compound	symmetry	system	theory	remark	result	expt.
B4 Nb2 Sc1 V1	P1	-	vdW-DF-cx	doubtful: it includes the strain energy of another functional's geometry	energy relative to the Amm2 ordering -16.75 meV per atom	-
Al1 As4 Ga1 In2	Pm	-1% biaxial strain in the (001) plane	DFT (PBE)	-	longest Ga–neighbour distance in the first coordination sphere 2.557 Å; lattice strain perpendicular to the (001) planes 0.695 %	-
Nb3 S8 Ta1	P2/m	-	LDA (VWN)	-	D(E) averaged from about 0.4 eV below to about 0.4 eV above EF 0.483 states/eV per atom	-
In1 Nb1 O6 Pb2	P4/mmm	-	r2SCAN meta-GGA	doubtful	mh* (harmonic average over directions) 0.675 m_e	-
Cr2 F2 Na2 O3	C2/m	-	r2SCAN meta-GGA	-	maximum site-projected spin moment 2.850 Bohr magnetons	-
ZnGa2S4	R3m	-	MACE-MPA-0+D3(BJ) (machine-learned potential)	-	cell volume per atom 20 Å³ per atom	-
La2RuCoO6	Fm-3m	-	r2SCAN meta-GGA	doubtful	cell volume per atom 12 Å³ per atom	-
Co1 Fe1 Ge1 V1	F-43m	-1.5% uniaxial strain along [111]	DFT (PBE)	-	net spin moment 0.5 μ_B/atom	unstrained Co1 Fe1 Ge1 V1 (alloy, Im-3m): saturation moment per atom 0.4481 μB (100 K, magnetization isotherm to 3 T)
Co1 Fe1	Pm-3m	-	r2SCAN meta-GGA	-	net spin moment 2.4 μ_B/atom	saturation moment per atom 2.4 μB (nearly complete atomic order)
YAlInN3	P3m1	-	PBE0@PBE	-	calculated VBM–CBM gap 3.5 eV	-
As5 B2 Ga2 In1	I-4m2	-	DFT (PBE)	-	calculated VBM–CBM gap 0.3 eV	-
Cu1 S1 Se1 Zn1	P3m1	-1% biaxial strain in the (10-10) plane	DFT (PBE)	-	cell length c 6.470 Å; ρ_calc 4.888 g/cc; mean distance to the closest neighbouring atom 2.324 Å; distance from sulfur to the closest atom in its first coordination shell 2.289 Å; longest S–neighbour distance in the first coordination sphere 2.341 Å; lattice strain perpendicular to the (10-10) planes 1.105 %	-